| Compound | Space group | System | Theory | Remark | Result | observed |
|---|---|---|---|---|---|---|
| TlCl | Fm-3m, No. 225 | +2.25% strain along the [001] axis, no transverse cell relaxation | GGA-PBEsol | - | mean electronic relative permittivity 4.115 | unstrained TlCl (Pm-3m): electronic permittivity 5.1 (square of refractive index) |
| BC2N | P2221 | - | PBEsol+D3(BJ) | - | mean electronic relative permittivity 5.682 | - |
| BaS | F-43m, No. 216 | - | DFT-LDA | - | mean electronic relative permittivity 3.900; long-wavelength refractive index (mean over directions) 1.975; birefringence (extraordinary less ordinary index) 0.000 | BaS (Fm-3m): refractive index 2.15 (at 589 nm); BaS (rock-salt, Fm-3m): electronic permittivity 4.5 |
| HfSiC2 | P6_3mc, No. 186 | under biaxial strain of +1.5% in the (10-10) plane, other dimensions fixed | GGA-PBEsol | doubtful | mean electronic relative permittivity 12.79; long-wavelength refractive index (mean over directions) 3.576 | - |
| ordered Ga0.5Al0.5P | P3m1, No. 156 | P = 0.5 GPa | PBEsol+D3(BJ) | - | mean electronic relative permittivity 9.437 | - |
| CuAu-type Ga0.5In0.5P | - | (001)-plane biaxial strain: +2.4% | GGA-PBEsol | doubtful | mean electronic relative permittivity 11.83 | - |
| rock-salt NaBr | Fm-3m | - | PBE+D3(BJ) | - | mean electronic relative permittivity 2.908; long-wavelength refractive index (mean over directions) 1.705; birefringence (extraordinary less ordinary index) 0.000 | electronic permittivity 2.6 (table mostly at 300 K), refractive index 1.615 (n_infinity, electronic long-wavelength limit) |
| ordered In0.5Al0.5N | R3m, No. 160 | P = 1.5 GPa | GGA-PBEsol | doubtful | mean electronic relative permittivity 6.576 | - |
| rock-salt SrTe | - | (111)-plane biaxial strain: -2.4% | PBE+D3 | - | mean electronic relative permittivity 6.255; long-wavelength refractive index (mean over directions) 2.501; birefringence (extraordinary less ordinary index) 0.014 | unstrained SrTe (Fm-3m): refractive index 2.41 (at 589 nm) |
| ordered Sc0.75In0.25N | Pmmm, No. 47 | +4.5% shear, axes [100] and [010] | GGA-PBE | doubtful | mean electronic relative permittivity 10.57; long-wavelength refractive index (mean over directions) 3.251 | - |
| cubic SrTiO3 | Pm-3m | - | GGA-PBEsol | - | mean electronic relative permittivity 6.394 | electronic permittivity 6.2 (square of refractive index) |
| ordered AsOBr0.5I0.5 | P4mm, No. 99 | - | PBE+D3(BJ) | doubtful | mean electronic relative permittivity 10.11; long-wavelength refractive index (mean over directions) 3.179 | - |
| ZnO | - | under uniaxial strain of -0.5% in the [0001] direction | GGA-PBE | doubtful | mean electronic relative permittivity 5.600 | unstrained ZnO (P63mc): electronic permittivity 3.72 |
| Zn4Te3S | P-43m | -1.6% biaxial strain in the (001) plane | GGA-PBEsol | doubtful | mean electronic relative permittivity 8.579 | - |
| Mg3P2 | P-3m1, No. 164 | - | PBE+D3 | - | mean electronic relative permittivity 9.165; long-wavelength refractive index (mean over directions) 3.027 | - |
| zinc-blende CdS | F-43m | +1% biaxial strain in the (001) plane | PBE+D4 | doubtful | mean electronic relative permittivity 6.268; long-wavelength refractive index (mean over directions) 2.504 | unstrained CdS (hawleyite, F-43m): refractive index 2.5 (at 589 nm); unstrained CdS (zincblende, F-43m): electronic permittivity 5.27 |
| ZnTe | - | (111)-plane biaxial strain: +2% | GGA-PBE | doubtful | mean electronic relative permittivity 9.353 | unstrained ZnTe (F-43m): electronic permittivity 7.28 |
| Sr2PbTiO6 | P4/mmm, No. 123 | - | GGA-PBEsol | doubtful | mean electronic relative permittivity 5.823 | - |
| tetragonal PbTiO3 | P4mm, No. 99 | -2.25% strain along the [001] axis, no transverse cell relaxation | GGA-PBEsol | - | mean electronic relative permittivity 6.376; long-wavelength refractive index (mean over directions) 2.525; birefringence (extraordinary less ordinary index) -0.074 | unstrained PbTiO3 (P4mm): electronic permittivity 6.25, refractive index 2.6977 (at 589 nm) |
| delafossite AgAlO2 | R-3m, No. 166 | - | PBE+D3(BJ) | - | mean electronic relative permittivity 5.887; long-wavelength refractive index (mean over directions) 2.426 | - |
| RbTlO | P4/nmm, No. 129 | - | GGA-PBEsol | doubtful | mean electronic relative permittivity 4.901; long-wavelength refractive index (mean over directions) 2.214 | - |
| ordered Al0.5Ga0.5As | P-4m2, No. 115 | - | GGA-PBEsol | doubtful | mean electronic relative permittivity 11.71; long-wavelength refractive index (mean over directions) 3.421 | - |
| ordered AlTe0.5Se0.25S0.25 | P3m1, No. 156 | - | PBE+D3(BJ) | doubtful | mean electronic relative permittivity 7.629 | - |
| ordered Na0.5Li0.5S | P6_3/mmc, No. 194 | - | DFT-LDA | doubtful | mean electronic relative permittivity 4.797 | - |
| KAlMo2O8 | P-3m1 | - | GGA-PBE | - | mean electronic relative permittivity 3.073; long-wavelength refractive index (mean over directions) 1.753; birefringence (extraordinary less ordinary index) -0.046 | - |
| CdInAlO4 | R3m, No. 160 | - | GGA-PBEsol | doubtful | mean electronic relative permittivity 4.644; long-wavelength refractive index (mean over directions) 2.155 | - |
| LiScSe2 | Imma, No. 74 | - | GGA-PBEsol | doubtful | mean electronic relative permittivity 9.368; long-wavelength refractive index (mean over directions) 3.061 | - |
| ordered In0.5Al0.25Ga0.25P0.75As0.25 | Pmm2, No. 25 | - | GGA-PBE | doubtful | mean electronic relative permittivity 10.98; long-wavelength refractive index (mean over directions) 3.313 | - |
| zinc-blende GaN | - | in the AlN lattice | PBE+D3 | - | mean electronic relative permittivity 5.482; long-wavelength refractive index (mean over directions) 2.341; birefringence (extraordinary less ordinary index) 0.000 | unstrained GaN (zinc blende, F-43m): electronic permittivity 5.35 (single crystal, 300 K); unstrained GaN (zincblende, F-43m): refractive index 2.5 (at 413 nm) |
| Sc5AlN6 | P31m, No. 157 | - | GGA-PBE | doubtful | mean electronic relative permittivity 7.282; long-wavelength refractive index (mean over directions) 2.698 | - |
| Ba2ScTaO6 | P4/mmm | +1.5% biaxial strain in the (110) plane, other dimensions held | GGA-PBE | doubtful | mean electronic relative permittivity 5.053; long-wavelength refractive index (mean over directions) 2.248 | - |
| B1 LiH | - | - | GGA-PBEsol | - | mean electronic relative permittivity 4.697 | electronic permittivity 3.61 |